Simulation summary

Compound; Symmetry; Case; Method; Remark; Calculated bandgap energy [eV]; experiment
ordered In0.125Ga0.625Sc0.25N; P-42m, tetragonal; on the lattice of InGa5Al2N8; HSE06; -; 3.72; -
potassium niobate; Pm-3m, cubic; +2% biaxial strain in the (001) plane; PBEsol; -; 1.41; -
B2NP; R3m, rhombohedral; +1.5% biaxial strain in the (0001) plane, other dimensions held; HSE06@PBE; -; 1.36; -
Mg3PAs; Pmm2, orthorhombic; +2% biaxial strain in the (001) plane; HSE06@PBE; -; 1.85; -
ilmenite-type magnesium metagermanate; R-3, rhombohedral; at 3 GPa; HSE06@PBE; -; 5.91; MgGeO3 (Pbca) at ambient pressure: optical gap 5.68 eV (polycrystal, 295 K, diffuse reflectance)
Ta3Nb4VN8; Cm, monoclinic; -1.2% biaxial strain in the (001) plane; r²SCAN; -; 0.00; -
TaHf5; P-62m; -; r²SCAN; -; 0.00; -
γ-MoC; P-6m2; -; PBE+rVV10L; -; 0.00; MoC (NaCl type, Fm-3m): band gap 0 eV (a metal, no gap)
rhombohedral lanthanum gallate; -; -; PBE+U; -; 3.35; LaGaO3 (orthorhombic perovskite, Pnma): band gap 4.4 eV
Ti4N4SO; Cm; +4.5% shear strain between [100] and [010]; HSEsol; -; 2.67; -
ordered Si0.5Sn0.5; Cm, monoclinic; +1.5% uniaxial strain along [010], other dimensions held; PBE; -; 0.00; -
ordered InP0.5Sb0.5; P3m1, trigonal; -; PBEsol+D3(BJ); -; 0.00; -
rhombohedral BiAlO3; R3c; -; GLLB-SC; doubtful: the k-points may have missed a band edge, or a crossing of bands; 5.08; -
ordered Ga0.5Al0.5N; P3m1, trigonal; -; PBE+rVV10L; -; 2.70; -
MgZnO2; R3m; -1.2% biaxial strain in the (0001) plane; PBE0@PBE; -; 4.22; MgZnO2 (alloy, P63mc): band gap 4.5 eV (film)
AlB3As4; P-6m2, hexagonal; -; r²SCAN+rVV10; -; 0.23; -
ordered Hf0.5Zr0.5Mo2N3; P312, trigonal; -1% biaxial strain in the (0001) plane; PBE; -; 0.00; -
GeSiN2O; Cm; -3.6% biaxial strain in the (001) plane, other dimensions held; PBE0; -; 6.57; -
Mg2HfGeO6; R3, rhombohedral; at 4 GPa; LDA; -; 4.30; -
sulfur; P3_121, trigonal; -; rSCAN; doubtful: it relaxed to a cell whose proportions differ from the given one's by over 8%; 2.32; S (Fddd): band gap 2.5 eV
YRe2SiC; Cmcm, orthorhombic; +1.5% shear strain between [001] and [010]; PBEsol; -; 0.00; -
VZrCN; P3m1; on the lattice of VNbCN; RPBE; -; 0.00; -
lead titanate; R3m, rhombohedral; -; PBEsol; -; 2.10; -
delta-titanium hydride; Fm-3m, cubic; -; HSE06; -; 0.00; band gap 0 eV (metallic, no gap)